Benchmark for AgO (C2/c)

Volume
- calculated, PBEsol: 14.67 Å³/atom
- calculated, MACE-MPA-0 (machine-learned potential): 15.95 Å³/atom
- calculated, r2SCAN: 14.83 Å³/atom
- measured: 13.33 Å³/atom (diffraction)
- measured: 13.31 Å³/atom (diffraction)